Crystal; Symmetry; System; Theory; Remark; Result; experiment
cesium hexafluorostannate(IV); #225; -; PBE0@PBE; -; computed band gap 8.89 eV; -
PdNi3; #123; uniaxially strained by -3.6% along [110]; PBE; -; "DOS within ~0.2 eV of EF 1.716 states/eV per atom; spin polarization around the Fermi energy -78.08 %; maximum local spin moment 0.743 μB; energy difference ΔE with respect to the unstrained lattice 7.056 meV atom⁻¹; uniaxial stress (tension positive) -4.922 GPa"; -
hafnium germanate; #115; -; rev-vdW-DF2; -; E_f -2.56 eV/atom; -
CSi3; R3m; -; LDA; -; volume per atom 14.0 Å³/atom; -
strontium boride; #221; uniaxially strained by -0.8% along [110]; PBEsol; without LO-TO splitting; highest Γ-point phonon frequency 1232 1/cm; -
Be2Cd4SeTe5; #25; -; PBEsol; -; K0 49 GPa; -
Mn3Ru3In2C2; P4mm; -; LDA; -; "DOS within ~0.2 eV of EF 0.780 states/eV per atom; spin polarization around the Fermi energy -11.40 %; maximum local spin moment 2.182 μB"; -
NdAuSn; #186; -; PBEsol; -; "a 4.702 Å; c-axis length 7.572 Å; theoretical density 10.53 g cm⁻³; average distance from each atom to its closest neighbor 2.888 Å"; -
TmCo9Sn4; #140; -; PBE; -; volume per atom 15.1 Å³/atom; -
WMoS2Se2; #187; at a pressure of 4 GPa; PBE+D3(BJ); -; volume per atom 17.4 Å³/atom; -
Ga3AlN4; #215; uniaxially strained by +1% along [111]; GW (G0W0 from PBEsol); -; computed band gap 3.59 eV; Ga3AlN4 (alloy, P63mc): band gap 3.95 eV (film, 106 nm, 300 K, spectroscopic ellipsometry)
InS; R3m; on the lattice of InSe; LDA; -; computed band gap 0.22 eV; unstrained InS (orthorhombic, Pnnm): band gap 2.11 eV (single crystal, 10 K, optical absorption)
magnesium germanium nitride; #156; (0001)-plane biaxial strain: -2.25%, cell clamped out of plane; PBE+D3(BJ); -; "energy difference ΔE with respect to the unstrained lattice 14.30 meV atom⁻¹; average in-plane normal stress (+ tensile, − compressive) -8.670 GPa"; -
BaSrHfSnO6; Pmmm; +1.6% uniaxial strain along [010]; r2SCAN+SOC; doubtful; hole effective mass (harmonic mean over directions) 1.225 mₑ; -
PdCo; #164; -; PBEsol; -; magnetic moment per atom 1.04 μB per atom; PdCo (phase not stated): saturation moment per atom 1.16 μB
TiCoNi2Al2; Amm2; -; EAM (force field); doubtful: it relaxed to a cell whose proportions differ from the given one's by over 8%; volume per atom 13.6 Å³/atom; -
Zr3Mn8Si; P3m1; no spin; rSCAN; -; DOS within ~0.4 eV of EF 1.105 states/eV per atom; -
8H-carborundum; -; uniaxially strained by -1% along [1-100]; PBE; -; "a 3.074 Å; c-axis length 20.26 Å; theoretical density 3.194 g cm⁻³; average distance from each atom to its closest neighbor 1.885 Å; shortest C–X distance (X in the first shell) 1.884 Å; largest C–ligand distance in the first coordination shell 1.902 Å"; "unstrained SiC (8H, P63mc): a = 3.078, c = 20.108 Å; unstrained SiC (phase not stated): density 3.2 g/cm³ (fiber)"
cadmium(II) telluride; -; (111) plane strained biaxially by +2%; CHGNet 0.3.0+D3(BJ) (machine-learned potential); without LO-TO splitting; highest Γ-point phonon frequency 118 1/cm; unstrained CdTe (F-43m): highest zone-centre phonon 141 cm⁻¹ (Raman scattering)
LaY5Al2O12; Cm; +1.12% shear strain between [001] and [010]; PET-MAD-S 1.6 (machine-learned potential); -; "energy difference ΔE with respect to the unstrained lattice 0.295 meV atom⁻¹; shear stress τ 0.632 GPa"; -
RhNi2Cu; #65; -; MACE-MPA-0 (machine-learned potential); without LO-TO splitting; highest Γ-point phonon frequency 259 1/cm; -
wurtzite-stannite Cu2MnGeS4; -; -; PBE; -; largest Cu–ligand distance in the first coordination shell 2.328 Å; -
phosgenite-type Pb2CO3Br2; -; at a pressure of 2.5 GPa; PBEsol; -; electron effective mass m* 0.51 mₑ; -
SnPb3C2Ge2; #25; -; PBEsol; -; DOS within ~0.2 eV of EF 0.276 states/eV per atom; -
gallium(III) nitride; -; (11-20) plane strained biaxially by -1.2%; GFN1-xTB (tight binding); -; volume per atom 12.7 Å³/atom; unstrained GaN (P63mc): volume 11.52 Å³/atom (diffraction)
WMoO6; #74; at a pressure of 2 GPa; r2SCAN; -; "a 7.470 Å; b 7.471 Å; c-axis length 7.954 Å; theoretical density 5.623 g cm⁻³; average distance from each atom to its closest neighbor 1.810 Å; shortest Mo–X distance (X in the first shell) 1.721 Å"; -
Pb6S3SeTe2; P2/m; -1.5% biaxial strain in the (001) plane; PBE; -; "largest S–ligand distance in the first coordination shell 3.116 Å; (001) out-of-plane strain 1.532 %"; -
WMoS4; #187; -; rev-vdW-DF2; -; volume per atom 17.9 Å³/atom; -
lithium nickelate; #123; (110) plane strained biaxially by +1.5%; PBE; doubtful; (110) out-of-plane strain -1.212 %; -
CoNi3; R-3m; -0.5% uniaxial strain along [0001]; PET-OMat-S (machine-learned potential); -; volume per atom 10.7 Å³/atom; -
K2NiF4-type dicalcium germanate; #139; at a pressure of 10 GPa; PBEsol; -; volume per atom 11.0 Å³/atom; Ca2GeO4 (Pnma) at ambient pressure: volume 14.46 Å³/atom (295 K, diffraction)
In2PAs; #122; -; PBEsol; -; "second-order elastic constant C44 39.13 GPa; Poisson's ratio from the Hill-averaged bulk and shear moduli 0.292; empirical-model Hv 4.421 GPa; vL (polycrystal) 4.377 km/s; transverse sound velocity vt of the polycrystalline aggregate 2.370 km/s; θD from elastic constants 263.4 K"; -